Calculated properties

| compound | space group | system | functional | remark | calculated min. direct gap [eV] | measured |
|---|---|---|---|---|---|---|
| orthorhombic Sr2HgAsSb | Cmc21, No. 36 | - | r2SCAN | - | 0.199 | - |
| rhombohedral KScSe2 | R3m, No. 160 | (11-20)-oriented surface, film 17.7 angstroms in thickness | mBEEF | - | 2.021 | - |
| monoclinic vanadium(V) oxide (V2O5) | P21/c, No. 14 | - | HSE06+D3(BJ) | - | 3.608 | V2O5 (Pmmn): smallest direct gap = 2.3 eV (powder, diffuse reflectance) |
| Hf2N2Se | Immm | - | LDA | - | 1.778 | - |
| rhombohedral CdIn4As4Se | R3m, No. 160 | (11-20)-oriented surface, film 6.5 angstroms in thickness | HSE06 | - | 1.383 | - |
| ScIn3GaN5 | R3m | (11-20) surface, 6.9 Å film | PBEsol | - | 0.930 | - |
| trigonal InAl2P2Sb | P3m1, No. 156 | (11-20)-oriented surface, film 6.1 angstroms in thickness | HSE12 | - | 0.915 | - |
| hexagonal LaH3O3 | - | (0001)-oriented surface, film 5.7 angstroms in thickness | evGW0@r2SCAN | doubtful | 7.320 | - |
| KNa2VO4 | - | (100) film, about 14 Å thick (on the ordered crystal's own axes), with Se for the outermost O | HSE06 | - | 2.637 | - |
| orthorhombic ordered Ga0.4Al0.6As0.8Sb0.2 | Imm2, No. 44 | (010)-oriented surface, film 6.1 angstroms in thickness | HSE06 | - | 0.968 | - |
| tetragonal Tl2ZnF4 | I4/mmm, No. 139 | (100)-oriented surface, film 10.3 angstroms in thickness | LDA | - | 3.005 | - |
| orthorhombic Hg3SeTe2 | Imm2, No. 44 | (010)-oriented surface, film 13.6 angstroms in thickness | r2SCAN | - | 0.407 | - |
| Y4Ga2O | I4/mmm | (100) surface, 4.5 Å film | HISS+SOC | - | 0.232 | - |
| tetragonal ordered Mg0.4Zn0.6Se | I-4m2, No. 119 | (100)-oriented surface, film 6.1 angstroms in thickness | HISS | - | 3.257 | - |
| Pb5S4Se | I4/m | (001) surface, 11.9 Å film | HSE12 | - | 2.429 | - |
| monoclinic PtSSe | C2/m, No. 12 | atomically thin sheet, 3-layer | r2SCAN+D3(BJ) | - | 1.057 | - |